With PBEsol+D3(BJ), we obtain for GeSiCSn (Pmn2₁) (-1% uniaxial strain along [001]) a volume of 17.7 Å³ per atom.
With LAK, we obtain for Ag2PdSn (Pm) (-1% biaxial strain in the (100) plane) an average DOS within approximately ±0.2 eV of the Fermi level of 0.332 states/eV per atom.
With RPBE, we obtain for VPd₃ (Pm-3m) (remark: not the ground state) an average DOS within approximately ±0.2 eV of the Fermi level of 1.270 states/eV per atom, an average Fermi velocity of 2.216 10⁵ m/s, a spin polarization near the Fermi level of 84.76 % and a largest on-site spin moment of 1.437 μ_B.
With GW (G0W0@PBE), we obtain for KNa₂AgO₂ (I4mm) a computed band gap of 3.51 eV.
Calculations on Sn₅SeTe₄ (R-3m) (-0.5% biaxial strain in the (0001) plane) with PBEsol yield an a of 4.379 Å, a length of lattice vector c of 54.05 Å, a crystal density of 6.564 g/cc, a ⟨d_NN⟩ of 3.091 Å, a shortest Sn–neighbor distance in the first coordination shell of 2.995 Å and a largest Sn–ligand distance in the first coordination shell of 3.136 Å.
Calculations on Sr₂SnTiO₆ (I4/m) with PBE0 yield a computed lowest direct bandgap of 5.439 eV.
Calculations on Y₂Pd₂Pb (P4/mbm) with PBEsol yield a ΔH_f of -0.86 eV/atom.
Calculations on In2AlNSb2 (P3m1) with MACE-MPA-0 (machine-learned potential) yield a Hill-averaged shear modulus G_H of 13.76 GPa, a polycrystalline Young's modulus (Hill) of 37.89 GPa, an elastic modulus C11 of 65.51 GPa, an elastic modulus C12 of 38.27 GPa, an elastic modulus C13 of 40.35 GPa and an elastic modulus C33 of 101.3 GPa.
With WC, we obtain for Cu3Au-type Ag₃Au a volume of 16.8 Å³ per atom.
With PBE, we obtain for SnSi2C3 (Cm) (-1.5% biaxial strain in the (001) plane) an a of 16.73 Å, a lattice parameter b of 3.211 Å, a length of lattice vector c of 5.689 Å, a crystal density of 4.850 g/cc, a ⟨d_NN⟩ of 1.919 Å and a shortest Sn–neighbor distance in the first coordination shell of 2.079 Å.
With LDA, we obtain for MnBi₂Se₂Te₂ (R3m) (+2% biaxial strain in the (0001) plane) a net magnetic moment μ of 0.71 μB per atom.
Calculations on a two-dimensional (2D) nanosheet of Ge₂SSe (+1% uniaxial strain along a shortest lattice vector) with rev-vdW-DF2 yield an electron affinity of 3.49 eV.
Calculations on Y2Bi2Se3Te3 (Cm) (-3% biaxial strain in the (100) plane) with PBE+D3(BJ) yield a directionally averaged hole effective mass (harmonic mean) of 0.324 mₑ, a strain energy of 14.14 meV atom⁻¹ and a ⟨σ_∥⟩ (tension positive) of -2.552 GPa.
With MACE-MPA-0 (machine-learned potential), we obtain for PbSb2O6-type strontium metaantimonate (P-31m) a volume of 15.0 Å³ per atom. Experiment gives it a volume of 14.35 Å³/atom (294 K, diffraction).
With PBE, we obtain for HfTiN₂ (P4/mmm) a volume of 10.8 Å³ per atom.
With r²SCAN, we obtain for WC-type MoN (P-6m2) an average DOS within approximately ±0.2 eV of the Fermi level of 0.536 states/eV per atom, an average Fermi velocity of 6.409 10⁵ m/s and a total energy with respect to the P63mc structure of 103.2 meV atom⁻¹.
Calculations on GeSiO₄ (Cmmm) (at 2 GPa) with GLLB-SC yield a directionally averaged hole effective mass (harmonic mean) of 1.718 mₑ.
With PET-OMat-S (machine-learned potential), we obtain for In₅GaSb₆ (Pm) a Hill-averaged shear modulus G_H of 17.77 GPa and a polycrystalline Young's modulus (Hill) of 46.40 GPa.
Calculations on In2YAl3N6 (Cm) (+1% biaxial strain in the (001) plane) with PBEsol yield a largest Y–ligand distance in the first coordination shell of 2.230 Å and a strain perpendicular to the (001) plane of -0.945 %.
Calculations on SnGe9 (Imm2) (-3% biaxial strain in the (100) plane) with GFN1-xTB (tight binding) yield an average DOS within approximately ±0.2 eV of the Fermi level of 0.060 states/eV per atom.
With PBE, we obtain for WMo₂ (Fmmm) a volume of 15.9 Å³ per atom.
With PET-OMAD-S (machine-learned potential), we obtain for NaBi2 (Fd-3m) a ΔH_f of -0.18 eV/atom.
Calculations on AuGaCl₄ (C2/m) with PBE+D3(BJ) yield a mean bond length between the Au site and its 6 nearest neighbours of 2.769 Å.
With PBE+D3(BJ), we obtain for MgSnAs2 (R3m) a crystal density of 4.444 g/cc, a ⟨d_NN⟩ of 2.574 Å, an a of 4.283 Å, a length of lattice vector c of 20.67 Å and a mean bond length between the Mg site and its 3 nearest neighbours of 2.526 Å.